Calculated properties

We ran DFT (r2SCAN) on Al4GaPAs4 (R3m) and found that its bulk modulus is 78 GPa. We ran DFT-PBEsol on Zn3Cd3Se2Te4 (P3m1) and found that its bulk modulus is 46 GPa. When RuMnTe₄ (P2/m, No. 10) is calculated with rVV10, the bulk modulus is 44 GPa. When V₂Nb₃N₅ (P6̄m2, No. 187) is calculated with DFT-PBEsol, the bulk modulus is 339 GPa. When Sc₄S₃O₃ (C2, No. 5) is calculated with DFT-PBEsol, the bulk modulus is 99 GPa. We ran PET-MAD-S 1.6 (machine-learned potential) on Pd₇Hg (Fm3̄m, No. 225) and found that its bulk modulus is 159 GPa. When Ga₄AlSb₅ (R3m, No. 160) is calculated with DFT-PBEsol, the bulk modulus is 52 GPa. We ran PET-OMAD-S (machine-learned potential) on AuCu₄In (P3m1, No. 156) and found that its bulk modulus is 122 GPa. We ran MACE-MPA-0 (machine-learned potential) on BaLaHf₂O₅ (P4/mmm, No. 123) and found that its bulk modulus is 160 GPa. We ran MACE-MPA-0 (machine-learned potential) on Mn₂Co₃Al (Cmmm, No. 65) and found that its bulk modulus is 171 GPa. When Hf₃Zn₂CdGa₆ (C2/m, No. 12) is calculated with DFT-PBEsol, the bulk modulus is 112 GPa. When TaCo2P2 (P-3m1) is calculated with DFT-PBEsol, the bulk modulus is 231 GPa. We ran hybrid DFT (HSE06) on Sc₂Ni₃Pt (R3̄m, No. 166) and found that its bulk modulus is 163 GPa. When MgCuInTe₃ (Cm, No. 8) is calculated with MACE-MPA-0 (machine-learned potential), the bulk modulus is 42 GPa. We ran MACE-MPA-0 (machine-learned potential) on BaNiSnSb (Cmcm, No. 63) and found that its bulk modulus is 53 GPa. We ran DFT-PBEsol on Cd5SSe4 (I-4) and found that its bulk modulus is 54 GPa. When AuSnAs (P3m1) is calculated with hybrid DFT (HSE06), the bulk modulus is 85 GPa. We ran DFT-PBEsol on Fr₂Ga₂As₂O (C2/m, No. 12) and found that its bulk modulus is 30 GPa. When Ti2BC (Amm2) is calculated with hybrid DFT (HSE06), the bulk modulus is 259 GPa. We ran PET-OMat-S (machine-learned potential) on Y₂Rh₂PbSi (Imma, No. 74) and found that its bulk modulus is 81 GPa. We ran DFT-PBEsol on Cu₂GeSTeSe (P2₁, No. 4) and found that its bulk modulus is 69 GPa. We ran SevenNet-0+D3(BJ) (machine-learned potential) on In₃Al₂P₂Sb₃ (R3m, No. 160) and found that its bulk modulus is 52 GPa. We ran DFT-PBEsol on CsTlIn₂I₄ (P2/m, No. 10) and found that its bulk modulus is 16 GPa. We ran hybrid DFT (HSE06) on HfTaNb (I4mm, No. 107) and found that its bulk modulus is 141 GPa. When magnesium orthogermanate (Cmc2₁, No. 36) is calculated with rigid-ion Morse (force field), the bulk modulus is 174 GPa. Experimentally, Mg2GeO4 (Pnma) has a bulk modulus of 124.6 GPa (powder, synchrotron XRD in a diamond-anvil cell). When Ta₂PtTi₃ (R3̄m, No. 166) is calculated with DFT-PBEsol, the bulk modulus is 185 GPa. When Ag₄Br₂I₃Cl₃ (Cm, No. 8) is calculated with rVV10, the bulk modulus is 22 GPa. When CaLuS₂ (P4/mmm, No. 123) is calculated with PET-MAD-S 1.6 (machine-learned potential), the bulk modulus is 82 GPa. When BaSr₂Pb₃Se₄S₂ (C2, No. 5) is calculated with DFT-PBEsol, the bulk modulus is 50 GPa. We ran PET-OMat-S (machine-learned potential) on LiBaN (P4₂/mmc, No. 131) and found that its bulk modulus is 43 GPa. When Ti₄IrAu (P4/mmm, No. 123) is calculated with hybrid DFT (HSE06), the bulk modulus is 173 GPa. We ran PET-OMat-S (machine-learned potential) on Nb3VC2N2 (R-3m) and found that its bulk modulus is 285 GPa.